compound	space group	expt.	method	calculated energy gap [eV]
ZrW3Te8	Pm	-	PBEsol	0.00
Ag-Pd-Zn compound AgPdZn$_{2}$	P2/m	-	PBE	0.00
ordered Zr$_{0.5}$Ti$_{0.5}$O$_{2}$	I4$_{1}$/a	Zr0.5Ti0.5O2 (alloy, Pbcn): band gap 3.65 eV (diffuse reflectance at room temperature)	PBE	3.18
rhombohedral aluminum carbide	-	band gap 2.3 eV (single crystal, optical absorption)	PBE+D3(BJ)	1.31